Computed values

Crystal  Symmetry  System  Method  Remark  Result  experiment
SnGe$_{2}$Sb$_{2}$Te$_{6}$  R3m  P = 6 GPa  r2SCAN+rVV10  -  length of lattice vector a 4.128 Å; lattice parameter c 60.42 Å; density 7.112 g/cm³; average nearest-neighbor distance ⟨d$_{NN}$⟩ 2.884 Å; smallest first-neighbour distance of germanium 2.756 Å; maximum first-shell Ge–neighbour separation r$_{max}$ 2.757 Å  -
PtGe  R-3m  -  TM  doubtful: it includes the strain energy of another functional's geometry  enthalpy of formation -0.34 eV per atom  PtGe (Pnma): formation enthalpy -90.79 kJ/mol (direct synthesis calorimetry)